Simulation summary

With AM05, we obtain for Hg₃ZnTe₄ [#115] (remark: without LO-TO splitting) a highest optical phonon frequency at Γ of 173 1/cm.

Calculations on zinc-blende GaAs [F-43m] (-1% biaxial strain in the (001) plane) with GFN1-xTB (tight binding) (remark: without LO-TO splitting) yield a highest optical phonon frequency at Γ of 217 1/cm. Measurements on unstrained GaAs (F-43m) find a highest zone-centre phonon of 269.1 cm⁻¹ (polycrystal, 295 K, micro-Raman).

With DFT (PBE), we obtain for a sheet of NbSe2 (+0.5% biaxial strain in its plane) (remark: without LO-TO splitting) a highest optical phonon frequency at Γ of 282 1/cm.

With MACE-MPA-0 (machine-learned potential), we obtain for a sheet of In₄TeSSe₂ (remark: without LO-TO splitting) a highest optical phonon frequency at Γ of 245 1/cm.